Computed values

Co4Fe3Ni (P-4m2, No. 115), at a pressure of 6 GPa by PBEsol -> lattice constant a 3.421 Å, lattice constant c 7.124 Å, density 9.201 g/cm³, mean distance to the nearest neighbour 2.419 Å, shortest distance from Co to its first shell of neighbours 2.419 Å, longest distance from Co to its first shell of neighbours 2.503 Å
cubic double perovskite Ba2LuBiO6 by r2SCAN -> lattice constant a 8.547 Å, density 8.026 g/cm³, mean distance to the nearest neighbour 2.289 Å
PdCrSe4 (P2/m, No. 10), treated as non-magnetic by rev-vdW-DF2 -> lattice constant a 5.365 Å, lattice constant b 3.416 Å, lattice constant c 6.450 Å, density 6.674 g/cm³, mean distance to the nearest neighbour 2.443 Å
NiAgCu6 (Pmm2, No. 25) by r2SCAN -> lattice constant a 2.616 Å, lattice constant b 8.406 Å, lattice constant c 4.398 Å, density 9.404 g/cm³, mean distance to the nearest neighbour 2.504 Å, shortest distance from Ni to its first shell of neighbours 2.469 Å
CS2 (Cmce), at 1.5 GPa by HSE06+D3 -> lattice constant a 6.070 Å, lattice constant b 5.238 Å, lattice constant c 8.994 Å, density 1.768 g/cm³, mean distance to the nearest neighbour 1.541 Å, shortest distance from C to its first shell of neighbours 1.541 Å [lab value: CS2 (Cmce): a = 6.344, b = 5.524, c = 8.997 Å (single crystal, 143 K, single-crystal X-ray diffraction, on the paper's own axes); CS2 (Cmce) at ambient pressure: density = 1.554 g/cm³]
RhSnTe (P21/c, No. 14) by HSE06 -> lattice constant a 6.676 Å, lattice constant b 6.606 Å, lattice constant c 6.766 Å, density 8.747 g/cm³, mean distance to the nearest neighbour 2.617 Å, β of the conventional cell 117.3 °
HfAuF6 (Fm-3m) by r2SCAN -> lattice constant a 8.471 Å, density 5.348 g/cm³, mean distance to the nearest neighbour 2.019 Å
C7H8S (P21), at 6 GPa by HSE06+D3 -> lattice constant a 5.208 Å, lattice constant b 4.520 Å, lattice constant c 10.91 Å, density 1.612 g/cm³, mean distance to the nearest neighbour 1.133 Å, shortest distance from H to its first shell of neighbours 1.074 Å
ordered Hf0.5Ti1.5Sn (P-6m2, No. 187) by r2SCAN -> lattice constant a 4.825 Å, lattice constant c 5.701 Å, density 8.085 g/cm³, mean distance to the nearest neighbour 2.801 Å
IrCu6 (R-3m, No. 166), under uniaxial strain of +0.5% in the [0001] direction by r2SCAN -> lattice constant a 4.075 Å, lattice constant c 17.60 Å, density 11.29 g/cm³, mean distance to the nearest neighbour 2.440 Å, shortest distance from Ir to its first shell of neighbours 2.524 Å, longest distance from Ir to its first shell of neighbours 2.859 Å
Zr2Pt2Se5Te3 (P3m1), -2.4% biaxial strain in the (0001) plane by r2SCAN+D3(BJ) -> lattice constant a 3.764 Å, lattice constant c 23.84 Å, density 7.664 g/cm³, mean distance to the nearest neighbour 2.641 Å, shortest distance from Pt to its first shell of neighbours 2.540 Å, longest distance from Pt to its first shell of neighbours 2.629 Å
ordered In0.5Ga0.5N (R-3m, No. 166) by r2SCAN -> lattice constant a 3.143 Å, lattice constant c 15.48 Å, density 7.997 g/cm³, mean distance to the nearest neighbour 2.194 Å
BaSrZr2O6 (Amm2, No. 38), biaxial ε∥ = +2%, (100) plane by PBEsol -> lattice constant a 8.220 Å, lattice constant b 5.995 Å, lattice constant c 6.012 Å, density 5.643 g/cm³, mean distance to the nearest neighbour 2.192 Å, shortest distance from Ba to its first shell of neighbours 2.836 Å
Pd2B (Pnnm, No. 58), biaxial ε∥ = +2.25%, (001) plane by r2SCAN -> lattice constant a 4.826 Å, lattice constant b 5.248 Å, lattice constant c 3.082 Å, density 9.517 g/cm³, mean distance to the nearest neighbour 2.107 Å, shortest distance from Pd to its first shell of neighbours 2.107 Å [lab value: Pd2B (Pnnm): a = 4.692, b = 5.127, c = 3.11 Å (diffraction, on the paper's own axes); unstrained Pd2B (anti-CaCl2 type, Pnnm): density = 9.93 g/cm³ (calculated from lattice constants, X-ray)]
Mg3Zn2Se2Te3 (Imm2, No. 44) by PBEsol -> lattice constant a 4.291 Å, lattice constant b 4.316 Å, lattice constant c 30.74 Å, density 4.343 g/cm³, mean distance to the nearest neighbour 2.622 Å
TiZrPtS6 (P3m1, No. 156) by r2SCAN+D3(BJ) -> lattice constant a 3.543 Å, lattice constant c 16.70 Å, density 4.816 g/cm³, mean distance to the nearest neighbour 2.457 Å, shortest distance from Ti to its first shell of neighbours 2.450 Å, longest distance from Ti to its first shell of neighbours 2.451 Å
anti-CdI2-type dititanium monoxide, under uniaxial strain of +1% in the [0001] direction by r2SCAN -> lattice constant a 2.950 Å, lattice constant c 4.868 Å, density 5.058 g/cm³, mean distance to the nearest neighbour 2.151 Å, shortest distance from O to its first shell of neighbours 2.151 Å, longest distance from O to its first shell of neighbours 2.151 Å [lab value: unstrained Ti2O (anti-CdI2 type, P-3m1): a = 2.96 Å (298 K); unstrained Ti2O (hexagonal, P-3m1): density = 5 g/cm³ (X-ray density)]
TaNbRu2Cu4 (Pmm2, No. 25), under uniaxial strain of -1% in the [001] direction by r2SCAN -> lattice constant a 3.664 Å, lattice constant b 3.910 Å, lattice constant c 7.603 Å, density 11.13 g/cm³, mean distance to the nearest neighbour 2.593 Å, shortest distance from Ta to its first shell of neighbours 2.534 Å
NaLaNiCuAs2 (P-6m2, No. 187), biaxial ε∥ = +0.8%, (0001) plane by r2SCAN -> lattice constant a 4.129 Å, lattice constant c 16.66 Å, density 5.859 g/cm³, mean distance to the nearest neighbour 2.616 Å, shortest distance from La to its first shell of neighbours 3.043 Å, longest distance from La to its first shell of neighbours 3.278 Å
MgHg2STe2 (Cm, No. 8), at a pressure of 1.5 GPa by HSE06 -> lattice constant a 14.60 Å, lattice constant b 4.431 Å, lattice constant c 6.180 Å, density 6.524 g/cm³, mean distance to the nearest neighbour 2.585 Å, shortest distance from Mg to its first shell of neighbours 2.408 Å
MgScIr4 (F-43m, No. 216), under uniaxial strain of -0.5% in the [111] direction by r2SCAN -> lattice constant a 7.331 Å, density 14.13 g/cm³, mean distance to the nearest neighbour 2.732 Å, shortest distance from Ir to its first shell of neighbours 2.583 Å, longest distance from Ir to its first shell of neighbours 2.601 Å, mean transverse strain 0.144 %
PtCu3 (Pmm2, No. 25) by PBEsol -> lattice constant a 2.736 Å, lattice constant b 4.213 Å, lattice constant c 4.352 Å, density 12.77 g/cm³, mean distance to the nearest neighbour 2.559 Å, shortest distance from Cu to its first shell of neighbours 2.550 Å
SrMoS4 (I41/amd, No. 141), biaxial ε∥ = +4.5%, (001) plane by HSE06 -> lattice constant a 10.04 Å, lattice constant c 7.508 Å, density 2.737 g/cm³, mean distance to the nearest neighbour 2.318 Å, shortest distance from Mo to its first shell of neighbours 2.174 Å, longest distance from Mo to its first shell of neighbours 2.174 Å
Al2TaNbO8 (Pnc2), at 12 GPa by r2SCAN -> lattice constant a 4.694 Å, lattice constant b 4.413 Å, lattice constant c 11.13 Å, density 6.564 g/cm³, mean distance to the nearest neighbour 1.857 Å, mean distance from the Al site to its 6 nearest neighbours 1.863 Å
Ca3YPt4 (I4/mmm) by r2SCAN -> lattice constant a 4.909 Å, lattice constant c 13.88 Å, density 9.824 g/cm³, mean distance to the nearest neighbour 2.981 Å, shortest distance from Ca to its first shell of neighbours 2.967 Å, longest distance from Ca to its first shell of neighbours 3.510 Å
TiNb11 (Immm, No. 71), at a pressure of 2 GPa by r2SCAN -> lattice constant a 4.638 Å, lattice constant b 9.314 Å, lattice constant c 9.832 Å, density 8.365 g/cm³, mean distance to the nearest neighbour 2.821 Å, shortest distance from Ti to its first shell of neighbours 2.852 Å
LiIr2AgO6 (R3, No. 146), under uniaxial strain of -1% in the [11-20] direction by PBEsol -> lattice constant a 5.293 Å, lattice constant c 13.14 Å, density 9.371 g/cm³, mean distance to the nearest neighbour 1.974 Å, shortest distance from O to its first shell of neighbours 1.957 Å, longest distance from O to its first shell of neighbours 2.094 Å
HfTiCSi (Pm, No. 6), biaxial ε∥ = +1%, (100) plane by r2SCAN -> lattice constant a 4.806 Å, lattice constant b 3.275 Å, lattice constant c 7.353 Å, density 7.731 g/cm³, mean distance to the nearest neighbour 2.235 Å, shortest distance from Ti to its first shell of neighbours 2.152 Å
C6H11Cl3O2 (P21/c, No. 14), at a pressure of 2 GPa by HSE06+D3 -> lattice constant a 12.14 Å, lattice constant b 4.789 Å, lattice constant c 15.73 Å, density 1.837 g/cm³, mean distance to the nearest neighbour 1.165 Å, shortest distance from O to its first shell of neighbours 0.981 Å
Mg3Ag2P2S (P4/mmm, No. 123), at a pressure of 8 GPa by r2SCAN -> lattice constant a 3.773 Å, lattice constant c 9.282 Å, density 4.809 g/cm³, mean distance to the nearest neighbour 2.562 Å, shortest distance from Ag to its first shell of neighbours 2.668 Å, longest distance from Ag to its first shell of neighbours 2.939 Å
Sc5Ag4Al (P4/mmm, No. 123) by r2SCAN -> lattice constant a 3.408 Å, lattice constant c 17.08 Å, density 5.718 g/cm³, mean distance to the nearest neighbour 2.941 Å
PbAg2C2O6 (P-3, No. 147) by r2SCAN+rVV10 -> lattice constant a 5.473 Å, lattice constant c 5.954 Å, density 5.836 g/cm³, mean distance to the nearest neighbour 1.583 Å